FeRh4Si2 (space group R-3m) was studied in LDA, where its volume per atom equals 13 Å3/atom.
Pb4HgTe5 (space group I4/mmm) (under biaxial strain of -2% in the (001) plane) was studied in r2SCAN, where its volume per atom equals 33 Å3/atom.
Within r2SCAN+D3(BJ), W2V2S5Te3 (space group Pm) (under biaxial strain of -0.75% in the (100) plane) is found to have a volume per atom of 20 Å3/atom.
HfW2 (space group P63/mmc) was studied in PBEsol, where its volume per atom equals 18 Å3/atom. Experimentally, HfW2 (Fd-3m) has a volume of 18.16 Å³/atom (diffraction).
NpMn2Si2 (space group I4/mmm) was studied in r2SCAN (remark: doubtful), where its volume per atom equals 16 Å3/atom.
Within r2SCAN, TiAlO3 (space group Pnma) (+3% biaxial strain in the (001) plane) is found to have a volume per atom of 9 Å3/atom.
Ti (space group Cccm) was studied in r2SCAN+SOC, where its volume per atom equals 17 Å3/atom. In the lab, Ti (P63/mmc) shows a volume of 17.66 Å³/atom (diffraction).
C16H4Br4N4 (space group P-1) (+3.6% biaxial strain in the (100) plane) was studied in r2SCAN+D4, where its volume per atom equals 14 Å3/atom.